PET-MAD-S 1.6 (machine-learned potential) predicts that h-ScN has a volume of 13.3 Å3/atom. As measured, ScN (Fm-3m) has a volume of 11.39 Å³/atom (diffraction).
PBEsol predicts that intermetallic PdPb2Zn (Pmm2) has an average DOS within approximately ±0.2 eV of the Fermi level of 0.378 states/eV per atom.
PBEsol gives intermetallic YCu (Pnma) (on the lattice of YNi) an average DOS within approximately ±0.2 eV of the Fermi level of 0.867 states/eV per atom.
revPBE gives cubic antiperovskite Sr3PbO a compression modulus of 38 GPa.
PBEsol gives the lead zirconium oxide PbZrO3 (Amm2) a volume of 14.5 Å3/atom. Measurements on it find a volume of 14.36 Å³/atom (diffraction).
PBEsol+U predicts that MgZnSeTe (Pmm2) (remark: without LO-TO splitting) has a highest optical phonon frequency at Γ of 285 cm-1.
PBE+D3(BJ) predicts that Ti2Pt3S2Se8 (P-3m1) has a mass per unit volume of 7.546 g/cm³, an avg. NN distance rNN of 2.501 angstrom, a lattice constant a of 3.643 angstrom, a cell length c of 26.35 angstrom and an average of the 6 shortest interatomic distances from the Ti site of 2.530 angstrom.
PBEsol predicts that the scandium indium gallium nitride Sc3InGaN5 (I4mm) has a volume of 11.2 Å3/atom.
PBE0@PBE predicts that PbCaZrSnO6 (F-43m) has a calculated band-gap energy of 5.39 eV.
PBEsol gives the lanthanum titanium iron oxide La2TiFeO6 (P4/mmm) (remark: doubtful) a maximum spin magnetic moment on a single atom of 1.659 μB.
PBEsol predicts that intermetallic ZrPt (Pm-3m) has an average DOS within approximately ±0.2 eV of the Fermi level of 0.984 states/eV per atom.
PET-OMat-S (machine-learned potential) predicts that InAlSb2 (P3m1) has a Hill-averaged shear modulus GH of 21.80 GPa, a modulus of elasticity (Hill average) of 55.86 GPa, an elastic constant C11 of 72.99 GPa, an elastic constant C12 of 30.44 GPa, an elastic constant C13 of 22.06 GPa and an elastic constant C33 of 87.36 GPa.
SCAN gives the strontium palladium arsenide SrPd2As2 (P4/nmm) a calculated band-gap energy of 0.00 eV. When SrPd2As2 (I4/mmm) is measured, the band gap is 0 eV (a metal, no gap).
r²SCAN+rVV10 predicts that the hafnium tungsten nitride HfWN (Cm) (+2.25% shear strain between [100] and [001]) has an average DOS within approximately ±0.2 eV of the Fermi level of 0.309 states/eV per atom.
PET-OMAD-S (machine-learned potential) gives the indium gallium phosphide InGa2P3 (Imm2) (at 2 GPa) a volume of 21.2 Å3/atom.
optB88-vdW gives fluorite-type IrO2 a ΔEf of -0.80 eV per atom. In experiments on IrO2 (P42/mnm), the formation enthalpy is -242.7 kJ/mol (298.15 K).